- Sb₂TeI (No. 166): r2SCAN+rVV10 atomic volume 35.9 Å^3/atom
- Ag₈GeS₆ (No. 31): r2SCAN atomic volume 20.2 Å^3/atom; vs measured: Ag8GeS6 (Pna21): volume 19.99 Å³/atom (diffraction)
- KAg2F3 (Cmc21): r2SCAN atomic volume 15.8 Å^3/atom
- Cs₂UBr₅F (No. 8): r2SCAN+U atomic volume 38.4 Å^3/atom
- La2Ga2Se (R-3m): r2SCAN+rVV10 atomic volume 25.6 Å^3/atom
- Sc₄HfAl₅ (No. 123): r2SCAN atomic volume 19.2 Å^3/atom
- K4BeAs2 (R-3m): r2SCAN+rVV10 atomic volume 33.6 Å^3/atom; vs measured: volume 34.33 Å³/atom (diffraction)
- Sc₄MoAl₃ (No. 139): r2SCAN atomic volume 19.1 Å^3/atom
- Sc₂CrFeSi₂C (No. 8): r2SCAN atomic volume 14.2 Å^3/atom
- indium fluoride (No. 62): r2SCAN atomic volume 15.5 Å^3/atom; vs measured: InF3 (R-3c): volume 15.19 Å³/atom (diffraction)
- Sc₃Hf₄ (No. 176): r2SCAN atomic volume 23.1 Å^3/atom
- CaNiSi2 (P63/mmc): r2SCAN atomic volume 17.2 Å^3/atom
- C₁₀H₁₈N₄O₂ (No. 18): r2SCAN+rVV10 atomic volume 7.7 Å^3/atom
- Nb₆IrAl (No. 200): r2SCAN atomic volume 17.2 Å^3/atom
- Eu₄NiRe₂O₁₂ (No. 160): r2SCAN+U atomic volume 12.4 Å^3/atom
- LaCuSnS₃ (No. 11): r2SCAN atomic volume 23.9 Å^3/atom
- Cs₂SrPu₃O₁₂ (No. 2): r2SCAN+U atomic volume 17.4 Å^3/atom
- K₃Y₂PuSe₆ (No. 12): r2SCAN+rVV10 atomic volume 29.1 Å^3/atom
- AcMnO₂S (No. 63): r2SCAN atomic volume 18.4 Å^3/atom
- Nb₂VFe₃ (No. 194): r2SCAN atomic volume 13.9 Å^3/atom
- Sc5NiGa2 (Pbam): r2SCAN atomic volume 19.6 Å^3/atom
- Na₃Mg₂SbS₆ (No. 12): r2SCAN atomic volume 20.1 Å^3/atom
- Ho₃Co₂Ge₃ (No. 63): r2SCAN atomic volume 18.7 Å^3/atom
- Sc₄Ru₃Al (No. 123): r2SCAN atomic volume 17.0 Å^3/atom
- Na3PaPu3Se8 (R-3m): r2SCAN+rVV10 atomic volume 28.0 Å^3/atom
- MnPd₂O₆ (No. 162): r2SCAN+rVV10 atomic volume 10.9 Å^3/atom
- Ni6Al3Si (P21/m): r2SCAN atomic volume 11.2 Å^3/atom
- PaTe₂I₂ (No. 12): r2SCAN+rVV10 atomic volume 38.1 Å^3/atom
- CaNiAl3 (P21/m): r2SCAN atomic volume 17.9 Å^3/atom
- Ti₆Sn₂O (No. 164): r2SCAN atomic volume 16.1 Å^3/atom
- Rb₃Cu₂PuCl₉ (No. 12): r2SCAN+rVV10 atomic volume 26.2 Å^3/atom
- LaRh2In5 (Immm): r2SCAN atomic volume 22.6 Å^3/atom